Formula, Symmetry, System, Theory, Remark, Result, measured
Ta4Nb4C5P3, "Cm, #8", -, PBE, -, average volume per atom 13.4 A^3/atom, -
HfSnS4, "C2/m, #12", "2D sheet, 1 ML", vdW-DF-cx, -, valence band maximum below the vacuum level 6.48 eV, -
HfZr2Ti2N5, "R-3m, #166", -, revPBE, doubtful: it includes the strain energy of another functional's geometry, enthalpy of formation -1.74 eV/atom, -
cubic aluminium antimonide, -, "(1 1 0)-oriented surface, film 8.7 angstroms in thickness", HSE06@PBE, -, computed bandgap 1.27 eV, bulk AlSb (F-43m): band gap = 1.6 eV